Computed values

Calculations on monoclinic GaCa4LiAs4 (space group Cm) (uniaxially strained by +2.4% along [001]) with PBE yield a lowest optical phonon at the zone centre (negative if imaginary) of 77.29 cm⁻¹. With r2SCAN, we obtain for a nanosheet of LuYCl6 (strained +1.5% along both in-plane axes) a lowest optical phonon at the zone centre (negative if imaginary) of 57.20 cm⁻¹. With r2SCAN, we obtain for tetragonal TaK3O8 (space group I-42m) a lowest optical phonon at the zone centre (negative if imaginary) of 43.20 cm⁻¹, a mean electronic relative permittivity of 2.603, a long-wavelength refractive index (mean over directions) of 1.613 and a birefringence (extraordinary less ordinary index) of 0.020. Calculations on a nanosheet of TiZrTe4 (strained +1.2% along both in-plane axes) with PET-OMat-S (machine-learned potential) yield a lowest optical phonon at the zone centre (negative if imaginary) of 56.88 cm⁻¹. With PBE, we obtain for hexagonal gallium monoarsenide (GaAs) (space group P63mc) (lattice parameters set to InAs values) a lowest optical phonon at the zone centre (negative if imaginary) of 61.16 cm⁻¹. With SevenNet-0 (machine-learned potential), we obtain for orthorhombic MoNb3O8 (space group C222) (remark: doubtful: it relaxed to a cell whose proportions differ from the given one's by over 8%) a lowest optical phonon at the zone centre (negative if imaginary) of 57.73 cm⁻¹. With LCBOP (force field), we obtain for C (space group Fd-3m) (+1.2% biaxial strain in the (001) plane) a lowest optical phonon at the zone centre (negative if imaginary) of 989.0 cm⁻¹. Calculations on cubic GaCe3 (space group Pm-3m) (at p = 1.5 GPa) with LDA yield a lowest optical phonon at the zone centre (negative if imaginary) of 41.81 cm⁻¹. Calculations on tetragonal Ti2CsP2 (space group I4/mmm) with PET-OMat-S (machine-learned potential) yield a lowest optical phonon at the zone centre (negative if imaginary) of 39.49 cm⁻¹. With PET-OMat-S (machine-learned potential), we obtain for ErNbMo4 (space group F-43m) a lowest optical phonon at the zone centre (negative if imaginary) of 143.6 cm⁻¹. Calculations on MgZn4O5 (space group C2/m) with MACE-MPA-0+D3(BJ) (machine-learned potential) yield a lowest optical phonon at the zone centre (negative if imaginary) of 122.3 cm⁻¹. With PET-OMat-S (machine-learned potential), we obtain for hexagonal TaZrLi (space group P63/mmc) a lowest optical phonon at the zone centre (negative if imaginary) of 83.98 cm⁻¹. Calculations on matlockite-type SrFCl (space group P4/nmm) (-1.5% uniaxial strain along [100]) with PBEsol yield a lowest optical phonon at the zone centre (negative if imaginary) of 104.0 cm⁻¹, a mean electronic relative permittivity of 3.001 and a long-wavelength refractive index (mean over directions) of 1.732. In the lab, unstrained SrFCl (P4/nmm) shows an electronic permittivity of 2.645 (along c) and a refractive index of 1.651 (at 589 nm, middle principal value). With LDA, we obtain for trigonal Al2S2Se (space group P-3m1) a lowest optical phonon at the zone centre (negative if imaginary) of -115.3 cm⁻¹. Calculations on monoclinic PtZrS2Se2 (space group P2/m) with PBE+D3(BJ) yield a lowest optical phonon at the zone centre (negative if imaginary) of -123.9 cm⁻¹. Calculations on SrSc2TiO6 (space group Imm2) with MACE-MPA-0+D3(BJ) (machine-learned potential) yield a lowest optical phonon at the zone centre (negative if imaginary) of 95.97 cm⁻¹.